DFT results

alpha-GeMg2O4 by DFT (r2SCAN) -> r2SCAN band gap without spin-orbit coupling 4.36 eV [observed: GeMg2O4 (spinel, Fd-3m): optical gap = 5.1 eV (film, spectroscopic ellipsometry)]
PtO2 (space group P63mc) by DFT (r2SCAN) -> r2SCAN band gap without spin-orbit coupling 1.69 eV [observed: PtO2 (P-3m1): band gap = 1.3 eV (film, optical)]
AlPSe4 (space group P-42c) by DFT (r2SCAN) -> r2SCAN band gap without spin-orbit coupling 1.82 eV
BiRbTe2 (space group R-3m, No. 166) by DFT (r2SCAN) -> r2SCAN band gap without spin-orbit coupling 1.41 eV
CaF4Zn (space group Cmc21, No. 36) by DFT (r2SCAN) -> r2SCAN band gap without spin-orbit coupling 5.11 eV
Mg3N4SrTi (space group Cm, No. 8) by DFT (r2SCAN) -> r2SCAN band gap without spin-orbit coupling 2.71 eV
C8H2O4Br4 (space group C2/m, No. 12) by DFT (r2SCAN) -> r2SCAN band gap without spin-orbit coupling 3.64 eV
PSScSe3 (space group P-1, No. 2) by DFT (r2SCAN) -> r2SCAN band gap without spin-orbit coupling 1.48 eV
K2ReH9 (space group P-62m) by DFT (r2SCAN) -> r2SCAN band gap without spin-orbit coupling 5.66 eV
Au2Cs3H6K (space group P-3m1, No. 164) by DFT (r2SCAN) -> r2SCAN band gap without spin-orbit coupling 2.24 eV
KO12P4Y (space group P21, No. 4) by DFT (r2SCAN) -> r2SCAN band gap without spin-orbit coupling 6.25 eV
K2BiAlTe4 (space group I-42m) by DFT (r2SCAN) -> r2SCAN band gap without spin-orbit coupling 0.97 eV
RbCd(CO3)F (space group P-6c2) by DFT (r2SCAN) -> r2SCAN band gap without spin-orbit coupling 3.77 eV [observed: band gap = 5.05 eV (powder, 295 K, UV-vis diffuse reflectance)]
C22H16N2O8 (space group P-1, No. 2) by DFT (r2SCAN) -> r2SCAN band gap without spin-orbit coupling 2.41 eV
Cl8Li2SnTh (space group P-1, No. 2) by DFT (r2SCAN) -> r2SCAN band gap without spin-orbit coupling 3.50 eV
Ba2SrMoO6 (space group P21/c) by DFT (r2SCAN) -> r2SCAN band gap without spin-orbit coupling 2.64 eV
KBa2ReO6 (space group P21/c) by DFT (r2SCAN) -> r2SCAN band gap without spin-orbit coupling 2.54 eV
Au2GeSe4Sr (space group I222, No. 23) by DFT (r2SCAN) -> r2SCAN band gap without spin-orbit coupling 0.74 eV
Mg3O4Zn (space group Pm-3m, No. 221) by DFT (r2SCAN) -> r2SCAN band gap without spin-orbit coupling 3.05 eV
C12H7Br2N (space group P21) by DFT (r2SCAN) -> r2SCAN band gap without spin-orbit coupling 2.93 eV
C6H4N8O3 (space group C2/c, No. 15) by DFT (r2SCAN) -> r2SCAN band gap without spin-orbit coupling 2.60 eV
BaAg2GeSeS3 (space group P1) by DFT (r2SCAN) -> r2SCAN band gap without spin-orbit coupling 0.91 eV
ClNbSe (space group R3m, No. 160) by DFT (r2SCAN) -> r2SCAN band gap without spin-orbit coupling 1.06 eV
AsCl6RbSr (space group P312, No. 149) by DFT (r2SCAN) -> r2SCAN band gap without spin-orbit coupling 3.86 eV
CuHfS3Tl (space group Cmcm, No. 63) by DFT (r2SCAN) -> r2SCAN band gap without spin-orbit coupling 1.05 eV
F12Li3Mg4Tl (space group Im-3, No. 204) by DFT (r2SCAN) -> r2SCAN band gap without spin-orbit coupling 6.13 eV
BaPRbS4 (space group Pnma, No. 62) by DFT (r2SCAN) -> r2SCAN band gap without spin-orbit coupling 2.56 eV
Br2Ge2S3 (space group P-1, No. 2) by DFT (r2SCAN) -> r2SCAN band gap without spin-orbit coupling 2.83 eV
RbScIn2Cl6 (space group R-3) by DFT (r2SCAN) -> r2SCAN band gap without spin-orbit coupling 3.27 eV
RbTlMo2O8 (space group P-3m1) by DFT (r2SCAN) -> r2SCAN band gap without spin-orbit coupling 3.65 eV
CsH6KO10STe (space group P21/c, No. 14) by DFT (r2SCAN) -> r2SCAN band gap without spin-orbit coupling 4.35 eV
AtInO (space group Pmmn, No. 59) by DFT (r2SCAN) -> r2SCAN band gap without spin-orbit coupling 0.59 eV